First-principles data

Co2Cu5 in R-3m was studied in DFT-LDA, where its DOS within ~0.4 eV of EF equals 0.576 states/eV per atom, its spin polarization near EF equals -38.80 % and its largest local magnetic moment (spin contribution) equals 1.537 μB.

When InP (F-43m) is measured, the volume is 25.03 Å³/atom (diffraction). NaCl-type InP was studied in HSE, where its mean atomic volume equals 20.6 A^3/atom.

Within mBEEF, the (010) surface of In5PAs4 in Imm2 (10.7 Å film) (remark: doubtful: it includes the strain energy of another functional's geometry) is found to have a surface energy per unit area of 0.54 J/m².

Within MS0, Cl on the Se site (Cl_Se) (site 6 of 6) in TaW3Se6Te2 in P3m1 (substitution level 1/18) (remark: doubtful) is found to have a DOS within ~0.4 eV of EF of 0.362 states/eV per atom.

CaMg4Au2 in P42/mnm was studied in r2SCAN+SOC, where its DOS within ~0.4 eV of EF equals 0.403 states/eV per atom.

Within GGA-PBEsol, Sn substituting for Bi in Pt5InBi in P4/mmm (1 in 4) is found to have a DOS within ~0.4 eV of EF of 0.392 states/eV per atom.

The (001) surface of BaTeS3 in Pnma (5.5 Å film) was studied in HSE, where its surface energy per unit area equals 0.24 J/m².

Within HSE, Se substituting for I (site 1 of 4) in TlAlI4 in P21/c (1 in 16) is found to have a theoretical widest band gap in the vicinity of the Fermi level of 2.994 eV, a theoretical energy of the lowest unoccupied state relative to the highest occupied state of 1.198 eV, a total magnetic moment per cell of 1 μB and a largest local magnetic moment (spin contribution) of 0.416 μB.

The (10-10) face of ZrAgAl in P-62m (t_film = 11.7 Å) was studied in r2SCAN+SOC (remark: doubtful: it includes the strain energy of another functional's geometry), where its surface energy per unit area equals 1.87 J/m².

Within HSE, the (001) surface of CaCoF4 in I41/a (8.2 Å film) is found to have a magnetization M of 0.50 μB/atom.

Within r²SCAN, the (111) face of CmPd3 in Pm-3m (t_film = 7.1 Å) (remark: not the ground state) is found to have a DOS within ~0.2 eV of EF of 0.327 states/eV per atom, a spin polarization near EF of 19.97 % and a largest local magnetic moment (spin contribution) of 6.598 μB.

Within HSE, As on the S site (As_S) (next to 1 Sn and 2 Ti) in a sheet of Hf2Ti2SnS10 (substitution level 1/30) is found to have a work function of 6.35 eV.